NbIrIn in P-62m | DFT (PBEsol) | average volume per atom 16.9 Å^3/atom
AgGaSTe in Cc, point defect In_{Ga}, on 1 of 8 sublattice sites | r²SCANh | calculated largest gap near EF 1.596 eV | calculated E_gap (HOMO-LUMO) 1.596 eV
Y4Zn3Al in Pmmm, neutral Y vacancy (next to 2 Al and 6 Zn), 32-atom cell | SG4 | electronic DOS in a window of about ±0.4 eV centered on the Fermi energy 0.816 states/eV per atom
B2 YIn, point defect Vac_{In}×, 32-atom host supercell | DFT (r2SCAN) | average outward displacement of the defect's nearest neighbors -0.056 angstrom | largest displacement of a host atom 0.074 angstrom
(11-20) CoNi₃ surface in R-3m, 6.1 Å slab | DFT (r2SCAN) | workfunction 4.38 eV
(110) Fe₂Al surface in I4₁/amd, 3.8 Å slab | r²SCAN+rVV10 | workfunction 4.14 eV
(001) LaGa₃ surface in C2/m, 6.9 Å slab | DFT (PBEsol) | electronic DOS in a window of about ±0.2 eV centered on the Fermi energy 0.668 states/eV per atom
(110) Hf₅NbFe₄ surface in P4/mmm, 8.8 Å slab | hybrid DFT (HSE06) | workfunction 4.27 eV
Nb₃VS₆ in P6₃22 | hybrid DFT (HSE06) | largest atomic spin magnetic moment 1.876 μB
HfPdSb in Pnma, (010) surface, 8.7 Å film | BLYP | electronic DOS in a window of about ±0.2 eV centered on the Fermi energy 0.618 states/eV per atom
In3Al2Sb5 in Imm2 | HSEsol | calculated minimum direct band gap 0.944 eV
BaH2O7Cl2 in C2/c, Se substituting for Cl, 1 in 4 | DFT (r2SCAN) | total magnetic moment per cell 1 μB | largest atomic spin magnetic moment 0.216 μB
CuC₂N₃ in Cmcm, point defect Sc_{Cu}, x_Sc = 16.7% | HSE06+D3(BJ) | calculated largest gap near EF 2.437 eV | calculated E_gap (HOMO-LUMO) 0.022 eV
ordered InP₀.₇₅As₀.₂₅ in P3m1 | hybrid DFT (HSE06) | average volume per atom 26.4 Å^3/atom
Sn₂AsTe in P-3m1, point defect Se_{Te} (site 2 of 2), on 1 of 9 sublattice sites | hybrid DFT (HSE06) | electronic DOS in a window of about ±0.4 eV centered on the Fermi energy 0.389 states/eV per atom
Ag₄Cu in P4/nmm | HSE12 | electronic DOS in a window of about ±0.2 eV centered on the Fermi energy 0.225 states/eV per atom
(10-10) InTeS₂ surface in R-3m, 5.4 Å slab | PET-OMAD-S (machine-learned potential) | specific surface energy 0.41 J m⁻²
SrPb₂Te₂Se in Immm | DFT (PBEsol) (remark: doubtful) | one-third of the trace of the high-frequency dielectric tensor 15.56 | polarization-averaged long-wavelength refractive index 3.944
(110) V₅MoFe₄ surface in P4/mmm, 4.1 Å slab | vdW-DF2 (remark: doubtful) | electronic DOS in a window of about ±0.2 eV centered on the Fermi energy 1.261 states/eV per atom | spin polarization near the Fermi level -11.76 % | largest atomic spin magnetic moment 1.304 μB
(010) RbSr₂TaO₅ surface in Immm, 9.4 Å slab | DFT (r2SCAN) | ionization potential 4.98 eV
tetragonal YNbO4 in I41/a, (101) surface, 14.0 Å film | HSE12s (remark: doubtful: the cells may differ in a second way, such as a distortion that only some of them made, so their differences needn't come from the stated change) | calculated minimum direct band gap 5.517 eV; vs expt.: YNbO4 (C2/c): optical gap = 4.4 eV (at an unstated temperature, from Tauc plots of transmittance, on a single crystal)
beta-As2Te3 in R-3m, sheet, 3 layers | HISS+SOC | ionization potential 4.94 eV
(001) V₂PtNi₈ surface in C2/m, 10.8 Å slab | DFT (PBEsol) | average nearest-neighbor distance ⟨dNN⟩ 2.419 angstrom | separation of the film's two opposite outermost atomic planes 10.12 angstrom | separation of the closest pair of atoms 2.381 angstrom
Pt₂CuZn in R-3m, point defect Vac_{Cu}×, 36-atom host supercell | DFT (r2SCAN) | electronic DOS in a window of about ±0.4 eV centered on the Fermi energy 0.457 states/eV per atom